Computed values

F6 K1 Ru1 in #166
functional: r2SCAN meta-GGA
cell volume per atom: 14.9 A^3/atom

Cs3 Nd1 Te3 in #12, without spin polarization
functional: DFT (PBE)
cell volume per atom: 57.0 A^3/atom

CaZn2As2 in P-3m1
functional: r2SCAN+rVV10
cell volume per atom: 20.5 A^3/atom
experiment: volume 21.03 Å³/atom (diffraction)

O3 Rh1 Sr1 in #74
functional: r2SCAN meta-GGA
cell volume per atom: 12.1 A^3/atom

V3PtC in Pm-3m
functional: r2SCAN meta-GGA
cell volume per atom: 12.4 A^3/atom

Ba1 F4 Pt1 in #140
functional: r2SCAN meta-GGA
cell volume per atom: 17.6 A^3/atom

YbLuGa4Al2 in P4/mmm
functional: r2SCAN meta-GGA
cell volume per atom: 18.0 A^3/atom

Ac1 Lu1 S3 in #62
functional: r2SCAN meta-GGA
cell volume per atom: 24.0 A^3/atom

Al3 O7 P1 in #160
functional: r2SCAN meta-GGA
cell volume per atom: 10.1 A^3/atom

CsFeZnP2 in I-4m2
functional: r2SCAN meta-GGA
cell volume per atom: 23.4 A^3/atom

AgScZrSe4 in Imma
functional: DFT (PBE)
cell volume per atom: 25.6 A^3/atom

Fe1 I1 K2 O6 in #164
functional: r2SCAN meta-GGA
cell volume per atom: 16.4 A^3/atom

B1 H1 O3 Si1 in #146
functional: r2SCAN meta-GGA
cell volume per atom: 28.1 A^3/atom

Cr5F12 in C222
functional: r2SCAN+U
cell volume per atom: 13.9 A^3/atom

Be16 Sc6 Si7 in #225
functional: r2SCAN meta-GGA
cell volume per atom: 12.0 A^3/atom

As1 Ga1 Te1 in #26
functional: rev-vdW-DF2
cell volume per atom: 29.5 A^3/atom

Ta2O4TeI in Pm
functional: r2SCAN meta-GGA
cell volume per atom: 19.9 A^3/atom

Ag1 Cr1 K1 O4 in #74
functional: r2SCAN+U
cell volume per atom: 15.7 A^3/atom

Au2 Ga2 K1 in #59
functional: r2SCAN meta-GGA
cell volume per atom: 22.3 A^3/atom

Al1 B1 Ca1 O4 in #82
functional: r2SCAN meta-GGA
cell volume per atom: 11.7 A^3/atom
experiment: Al1 B1 Ca1 O4 (Ccc2): volume 12.89 Å³/atom (diffraction)

O1 Sn1 U3 in #221
functional: DFT (PBE)
cell volume per atom: 20.6 A^3/atom

Co2 Fe3 Y1 in #66
functional: r2SCAN meta-GGA
cell volume per atom: 14.4 A^3/atom

N3 Ra1 U1 in #221
functional: DFT (PBE)
cell volume per atom: 16.8 A^3/atom

Br6 S2 Ti3 in #164
functional: r2SCAN+rVV10
cell volume per atom: 24.5 A^3/atom